Simulation summary

Experiment gives GaAs (F-43m) a longitudinal speed of sound of 5.15 km/s, a transverse speed of sound of 3.35 km/s (single crystal, 300 K, piezoelectrically active shear mode) and a Debye temperature of 344 K (zincblende, 300 K). We ran PET-OMat-S (machine-learned potential) on zinc-blende GaAs and found that its longitudinal sound velocity v$_l$ (polycrystalline) is 4.678 km/s, its aggregate shear-wave velocity V$_S$ is 2.766 km/s and its Debye temperature from elastic constants is 317.0 K.
In experiments on Al (Fm-3m), the longitudinal speed of sound is 6.26 km/s (293 K, isotropic solid), the transverse speed of sound is 3.13 km/s (fcc, resonant ultrasound spectroscopy) and the Debye temperature is 398 K (fcc). When Al [Fm$\bar{3}$m] is calculated with PBE, the longitudinal sound velocity v$_l$ (polycrystalline) is 6.487 km/s, the aggregate shear-wave velocity V$_S$ is 3.193 km/s and the Debye temperature from elastic constants is 418.9 K.
We ran PET-MAD-S 1.6 (machine-learned potential) on InAl$_2$Ga$_3$N$_6$ [Pm] and found that its longitudinal sound velocity v$_l$ (polycrystalline) is 7.745 km/s, its aggregate shear-wave velocity V$_S$ is 4.381 km/s and its Debye temperature from elastic constants is 639.3 K.
In the lab, ZnO (P63mc) shows a Debye temperature of 416 K. In the lab, ZnO (wurtzite, P63mc) shows a transverse speed of sound of 2.833 km/s (single crystal, 293 K, Hill average from single-crystal constants, ultrasonic pulse). In the lab, ZnO (zincite, P63mc) shows a longitudinal speed of sound of 6.4 km/s. We ran PBE on rock-salt ZnO [Fm-3m] and found that its longitudinal sound velocity v$_l$ (polycrystalline) is 6.089 km/s, its aggregate shear-wave velocity V$_S$ is 3.029 km/s and its Debye temperature from elastic constants is 467.4 K.
Experiment gives Ru (P63/mmc) a Debye temperature of 600 K (0 K). Experiment gives Ru (hcp, P63/mmc) a longitudinal speed of sound of 6530 m/s (293 K) and a transverse speed of sound of 3740 m/s, or 3.74 km/s. When face-centered cubic Ru is calculated with PET-OMat-S (machine-learned potential), the longitudinal sound velocity v$_l$ (polycrystalline) is 6.502 km/s, the aggregate shear-wave velocity V$_S$ is 3.688 km/s and the Debye temperature from elastic constants is 508.6 K.
When Ge$_7$C [P$\bar{4}$3m] is calculated with PET-OMat-S (machine-learned potential), the longitudinal sound velocity v$_l$ (polycrystalline) is 4.896 km/s, the aggregate shear-wave velocity V$_S$ is 2.827 km/s and the Debye temperature from elastic constants is 341.4 K.
When MgZnCd$_2$O$_4$ [Amm2] is calculated with PBEsol, the longitudinal sound velocity v$_l$ (polycrystalline) is 5.203 km/s, the aggregate shear-wave velocity V$_S$ is 2.167 km/s and the Debye temperature from elastic constants is 303.5 K.
Experimentally, CdSe (P63mc) has a longitudinal speed of sound of 3.68 km/s (polycrystal, 295 K, ultrasonic pulse-echo), a transverse speed of sound of 1.59 km/s and a Debye temperature of 181 K. When cubic CdSe [F$\bar{4}$3m] is calculated with Stillinger-Weber (force field), the longitudinal sound velocity v$_l$ (polycrystalline) is 4.072 km/s, the aggregate shear-wave velocity V$_S$ is 2.333 km/s and the Debye temperature from elastic constants is 255.1 K.
We ran LDA on ordered Sn$_{0.875}$Ge$_{0.125}$ [P$\bar{4}$3m] and found that its longitudinal sound velocity v$_l$ (polycrystalline) is 3.801 km/s, its aggregate shear-wave velocity V$_S$ is 2.199 km/s and its Debye temperature from elastic constants is 230.1 K.
When Si3SnGe2 [Cm] is calculated with PET-OMat-S (machine-learned potential), the longitudinal sound velocity v$_l$ (polycrystalline) is 5.463 km/s, the aggregate shear-wave velocity V$_S$ is 3.250 km/s and the Debye temperature from elastic constants is 372.4 K.
Experimentally, GaSb (F-43m) has a longitudinal speed of sound of 4.3 km/s, a transverse speed of sound of 2.52 km/s and a Debye temperature of 266.1 K (zincblende, from elastic constants, referred to 0 K). When zinc-blende GaSb [F$\bar{4}$3m] is calculated with r2SCAN, the longitudinal sound velocity v$_l$ (polycrystalline) is 4.043 km/s, the aggregate shear-wave velocity V$_S$ is 2.331 km/s and the Debye temperature from elastic constants is 251.1 K.
We ran PET-OMat-S (machine-learned potential) on In$_3$AlGa$_2$N$_6$ [Cm] and found that its longitudinal sound velocity v$_l$ (polycrystalline) is 6.354 km/s, its aggregate shear-wave velocity V$_S$ is 3.564 km/s and its Debye temperature from elastic constants is 495.1 K.
Experiment gives TiN (Fm-3m) a longitudinal speed of sound of 9.4 km/s (Brillouin scattering), a transverse speed of sound of 5.72 km/s (Brillouin scattering) and a Debye temperature of 636 K (rock-salt (B1)). We ran SevenNet-l3i5 (machine-learned potential) on rock-salt TiN [Fm-3m] and found that its longitudinal sound velocity v$_l$ (polycrystalline) is 9.444 km/s, its aggregate shear-wave velocity V$_S$ is 5.119 km/s and its Debye temperature from elastic constants is 800.1 K.
When Pd (Fm-3m) is measured, the longitudinal speed of sound is 4540 m/s (fcc, 293 K), the transverse speed of sound is 1900 m/s (fcc) and the Debye temperature is 274 K (compiled low-temperature limit). When Pd [Fm$\bar{3}$m] is calculated with PBEsol, the longitudinal sound velocity v$_l$ (polycrystalline) is 4.741 km/s, the aggregate shear-wave velocity V$_S$ is 2.053 km/s and the Debye temperature from elastic constants is 283.0 K.
In the lab, BaSnO3 (Pm-3m) shows a longitudinal speed of sound of 6150 m/s (cubic, single crystal, 298 K, flux-grown), a transverse speed of sound of 3.82 km/s (polycrystal, 95% dense, 295 K, ultrasonic pulse-echo) and a Debye temperature of 522 K (polycrystal, 95% dense, from elastic constants, ultrasonic pulse-echo sound speeds). We ran PBE on cubic BaSnO3 [Pm-3m] and found that its longitudinal sound velocity v$_l$ (polycrystalline) is 6.096 km/s, its aggregate shear-wave velocity V$_S$ is 3.689 km/s and its Debye temperature from elastic constants is 492.9 K.
We ran GFN1-xTB (tight binding) on Al8As7P [P3m1] and found that its longitudinal sound velocity v$_l$ (polycrystalline) is 5.352 km/s, its aggregate shear-wave velocity V$_S$ is 2.800 km/s and its Debye temperature from elastic constants is 334.8 K.
When In$_2$AlGaS$_6$ [R3] is calculated with PBEsol, the longitudinal sound velocity v$_l$ (polycrystalline) is 5.344 km/s, the aggregate shear-wave velocity V$_S$ is 2.630 km/s and the Debye temperature from elastic constants is 326.3 K.
We ran PBEsol on BeZnCdTe$_3$ [Cc] and found that its longitudinal sound velocity v$_l$ (polycrystalline) is 3.761 km/s, its aggregate shear-wave velocity V$_S$ is 2.026 km/s and its Debye temperature from elastic constants is 222.8 K.
When Si6Sn5Ge [Cm] is calculated with GFN1-xTB (tight binding), the longitudinal sound velocity v$_l$ (polycrystalline) is 4.897 km/s, the aggregate shear-wave velocity V$_S$ is 2.407 km/s and the Debye temperature from elastic constants is 270.7 K.
We ran PET-OMat-S+D3(BJ) (machine-learned potential) on Ga5Sb2P2As [P1] and found that its longitudinal sound velocity v$_l$ (polycrystalline) is 4.755 km/s, its aggregate shear-wave velocity V$_S$ is 2.761 km/s and its Debye temperature from elastic constants is 316.9 K.
As measured, HgS (cinnabar, P3121) has a longitudinal speed of sound of 2.4 km/s and a transverse speed of sound of 1.27 km/s. As measured, HgS (phase not stated) has a Debye temperature of 152 K (calorimetric, extrapolated to 0 K). When β-HgS is calculated with LDA (remark: doubtful), the longitudinal sound velocity v$_l$ (polycrystalline) is 3.291 km/s, the aggregate shear-wave velocity V$_S$ is 1.366 km/s and the Debye temperature from elastic constants is 157.8 K.
We ran MACE-MPA-0 (machine-learned potential) on In$_2$Al$_3$As$_4$P [Imm2] and found that its longitudinal sound velocity v$_l$ (polycrystalline) is 5.047 km/s, its aggregate shear-wave velocity V$_S$ is 2.643 km/s and its Debye temperature from elastic constants is 301.3 K.
When VCoSi [F$\bar{4}$3m] is calculated with PET-OMat-S (machine-learned potential), the longitudinal sound velocity v$_l$ (polycrystalline) is 7.434 km/s, the aggregate shear-wave velocity V$_S$ is 4.079 km/s and the Debye temperature from elastic constants is 571.8 K.
When zinc-blende Si$_{0.5}$Ge$_{0.5}$ is calculated with GFN1-xTB (tight binding), the longitudinal sound velocity v$_l$ (polycrystalline) is 5.959 km/s, the aggregate shear-wave velocity V$_S$ is 3.285 km/s and the Debye temperature from elastic constants is 382.5 K.
In experiments on RbCdF3 (Pm-3m), the longitudinal speed of sound is 4.387 km/s (cubic perovskite, 298 K, Hill average of single-crystal elastic constants, ultrasonic pulse), the transverse speed of sound is 2.274 km/s (perovskite (cubic), 298 K, Hill average from single-crystal constants, ultrasonic pulse) and the Debye temperature is 294.5 K (perovskite (cubic), 298 K, from elastic constants, from room-temperature elastic constants, Hill average). When RbCdF3 [Pm-3m] is calculated with RPBE, the longitudinal sound velocity v$_l$ (polycrystalline) is 3.982 km/s, the aggregate shear-wave velocity V$_S$ is 2.021 km/s and the Debye temperature from elastic constants is 253.5 K.
We ran PBEsol on Cs3RbH4 [Pm-3m] and found that its longitudinal sound velocity v$_l$ (polycrystalline) is 2.486 km/s, its aggregate shear-wave velocity V$_S$ is 1.509 km/s and its Debye temperature from elastic constants is 160.3 K.
When PtPdSi [I$\bar{4}$m2] is calculated with MACE-MPA-0 (machine-learned potential) (remark: doubtful), the longitudinal sound velocity v$_l$ (polycrystalline) is 4.442 km/s, the aggregate shear-wave velocity V$_S$ is 2.045 km/s and the Debye temperature from elastic constants is 274.4 K.
When In$_5$GaAl$_2$P$_6$As$_2$ [Cm] is calculated with SevenNet-l3i5 (machine-learned potential), the longitudinal sound velocity v$_l$ (polycrystalline) is 4.917 km/s, the aggregate shear-wave velocity V$_S$ is 2.810 km/s and the Debye temperature from elastic constants is 318.4 K.
When GaAl$_3$Sb$_3$As [Amm2] is calculated with PBEsol, the longitudinal sound velocity v$_l$ (polycrystalline) is 4.630 km/s, the aggregate shear-wave velocity V$_S$ is 2.583 km/s and the Debye temperature from elastic constants is 283.2 K.
When Al$_2$In$_2$GaAs$_2$Sb$_3$ [Pm] is calculated with PET-MAD-S 1.6 (machine-learned potential), the longitudinal sound velocity v$_l$ (polycrystalline) is 4.207 km/s, the aggregate shear-wave velocity V$_S$ is 2.329 km/s and the Debye temperature from elastic constants is 252.2 K.
We ran PBE on AlGa$_5$As$_6$ [Cm] and found that its longitudinal sound velocity v$_l$ (polycrystalline) is 4.945 km/s, its aggregate shear-wave velocity V$_S$ is 2.887 km/s and its Debye temperature from elastic constants is 330.9 K.
We ran PBEsol on K$_2$AlInTe$_4$ [I$\bar{4}$2m] and found that its longitudinal sound velocity v$_l$ (polycrystalline) is 2.800 km/s, its aggregate shear-wave velocity V$_S$ is 1.626 km/s and its Debye temperature from elastic constants is 169.0 K.